Calculated properties

[rev-vdW-DF2] VSnZrSe6 (space group No. 156): density = 5.706 g/cm3, average nearest-neighbor distance = 2.650 Å, unit-cell parameter a = 3.706 Å, unit cell dimension c = 17.97 Å, mean bond length between the Zr site and its 6 nearest neighbours = 2.686 Å
[PET-OMAD-S (machine-learned potential)] tetragonal SiS2, (001) plane strained biaxially by -0.8% (remark: without LO-TO splitting): maximum zone-center phonon frequency (no LO-TO splitting) = 538 1/cm [measured: unstrained SiS2 (bulk chain structure of edge-sharing tetrahedra, Ibam): highest zone-centre phonon = 630 cm⁻¹ (Raman)]
[HSEsol] Cd2Zn3Se4Te (space group No. 44), (001) plane strained biaxially by +1.5%: calculated Eg = 1.30 eV
[rev-vdW-DF2] hcp Si (space group No. 194): calculated Eg = 0.00 eV [measured: Si (phase not stated): band gap = 1.12 eV (near room temperature)]
[SevenNet-l3i5 (machine-learned potential)] ErZnPb (space group F-43m), +3% biaxial strain in the (001) plane, other dimensions held (remark: not the ground state): strain energy = 18.43 meV/atom, ⟨σ∥⟩ (tension positive) = 3.675 GPa
[HSE06@PBE] CaSnF4 (space group P4/nmm): calculated Eg = 4.40 eV
[PBEsol] LaPdInGa (space group No. 65): cell volume per atom = 22.5 Å^3/atom
[PW91] MnPdPt3Ni3 (space group No. 99): average DOS within approximately ±0.2 eV of the Fermi level = 1.291 states/eV per atom, near-EF spin polarization = -3.48 %, largest atomic spin magnetic moment = 3.143 μ_B
[PBE] ZrAg2 (space group I4/mmm): cell volume per atom = 19.2 Å^3/atom
[HSE06] Mn2TeSe (space group P3m1): largest atomic spin magnetic moment = 4.536 μ_B
[MACE-MPA-0 (machine-learned potential)] TiNb7N8 (space group No. 47): formation energy = -1.04 eV per atom
[HSE06@PBE] Ge4SSe3 (space group Pm), -2.25% uniaxial strain along [010], other dimensions held (remark: doubtful: the step to a band edge, which was taken from another method's bands, may not hold here): calculated Eg = 0.94 eV [measured: GeS0.25Se0.75 (alloy, Pnma): band gap = 1.27 eV (nanostructure, diffuse reflectance)]
[PW91] MnFeNi6 (space group No. 123): magnetic moment = 1.25 μ_B/atom
[PBEsol] Ba3Sn2RuO9 (space group No. 164) (remark: doubtful): average DOS within approximately ±0.4 eV of the Fermi level = 0.252 states/eV per atom, near-EF spin polarization = -81.48 %, largest atomic spin magnetic moment = 1.050 μ_B
[PBE] Bi3GaBr3 (space group No. 221): calculated Eg = 0.00 eV
[PBE] IrAl3 (space group No. 12): average DOS within approximately ±0.2 eV of the Fermi level = 0.310 states/eV per atom